According to G0W0 from r2SCAN, Cs2MgSn3Se8 (P212121) (on the r2SCAN+rVV10 structure) has a theoretical band gap of 2.69 eV. Experimentally, it has a band gap of 1.92 eV (orthorhombic).
According to r2SCAN+rVV10's gap plus its shift to 300 K, by r2SCAN's harmonic phonons, and in part a learned potential's expansion of a structure that it relaxed and DFT didn't, CsCl-type CsI (Pm-3m) (on the r2SCAN+rVV10 structure) has a theoretical band gap of 4.08 eV. Experiment gives it a band gap of 6.1 eV (CsCl type, mostly low-temperature values).
According to r2SCAN0, Y-CsSnI3 (geometry: r2SCAN-rVV10) has a theoretical band gap of 3.51 eV.
According to DD-r2SCANH with spin-orbit coupling, chalcopyrite AgInS2 (No. 122) (r2SCAN-optimized structure) has a theoretical band gap of 1.73 eV. As measured, it has a band gap of 1.87 eV (chalcopyrite, direct).
At the QSGW with the vertex level, orpiment (As2S3) (P21/c) (on the r2SCAN+rVV10 structure) shows a theoretical band gap of 3.15 eV. In the lab, it shows a band gap of 2.5 eV (monoclinic).
According to optB86b-vdW, phenacite-type Ge3N4 has a theoretical band gap of 1.98 eV.
According to HSE06 with spin-orbit coupling, monoclinic K2AgIn3Se6 (No. 15) (geometry: r2SCAN-rVV10) has a theoretical band gap of 1.99 eV.
At the G0W0 from HSE06 level, Li2ZnSnSe4 (Pc) (on the r2SCAN structure) shows a theoretical band gap of 3.30 eV. In the lab, it shows a band gap of 1.87 eV (monoclinic).
According to evGW0, orthorhombic RbY(TeO3)2 (No. 62) (r2SCAN-optimized structure) has a theoretical band gap of 5.62 eV.
According to HSE06+D3, marcasite-type OsSb2 has a theoretical band gap of 0.85 eV. When it is measured, the band gap is 0.2 eV.
According to B3LYP, pyrochlore Sn2Ta2O7 has a theoretical band gap of 2.83 eV.
At the PBE+D3 level, orthorhombic Sm4GaSbS9 (No. 41) (remark: 4f levels left out) shows a theoretical band gap of 2.15 eV. Experimentally, it has a band gap of 2.23 eV (orthorhombic).
According to PBE0, rhombohedral AgTaO3 (No. 161) has a theoretical band gap of 4.29 eV.
According to revPBE, lacunar spinel GaV4Se8 (No. 216) has a theoretical band gap of 0.00 eV. As measured, it has a band gap of 0.17 eV (cubic lacunar spinel, single crystal, 300 K, infrared reflectivity).
At the r2SCANh level, rock-salt YN (No. 225) (r2SCAN-optimized structure) shows a theoretical band gap of 1.14 eV. As measured, YN (Fm-3m) has a band gap of 1.5 eV.
At the HLE17 level, orthorhombic ErBiW2O9 (No. 62) (r2SCAN-optimized structure) (remark: 4f levels left out) shows a theoretical band gap of 2.84 eV.
According to HSE06, tetragonal Ru2Ge3 (No. 116) (r2SCAN-optimized structure) has a theoretical band gap of 0.78 eV. When it is measured, the band gap is 0.34 eV (high-temperature, thermal gap).
According to vdW-DF2, orthorhombic BaI2 (No. 62) has a theoretical band gap of 3.40 eV.
At the B3LYP level, alpha-As2Te3 (C2/m) (remark: it relaxed far from the starting structure) shows a theoretical band gap of 1.09 eV. In experiments on it, the band gap is 1.0 eV (monoclinic, 0 K).
According to mTASK, hexagonal Hg3AsS4Cl (No. 186) (r2SCAN-optimized structure) has a theoretical band gap of 2.53 eV. As measured, it has an optical gap of 2.41 eV (taken as an indirect gap, at room temperature, from a Tauc plot of absorption, on a single crystal).
At the G0W0 from PBE level, orthorhombic Rb2CuVS4 (No. 70) (geometry: r2SCAN-rVV10) shows a theoretical band gap of 2.57 eV.
According to PBE0, orthorhombic BaGd2ZnO5 (No. 62) has a theoretical band gap of 5.32 eV.
At the G0W0 from HSE06 level, rhombohedral Zn2GeO4 (No. 148) (r2SCAN-optimized structure) shows a theoretical band gap of 5.43 eV. Experimentally, it has a band gap of 4.4 eV (powder, diffuse reflectance).
At the evGW0 level, orthorhombic ZnSb (Pbca) (on the r2SCAN structure) shows a theoretical band gap of 0.61 eV. In the lab, it shows a band gap of 0.5 eV (orthorhombic, indirect).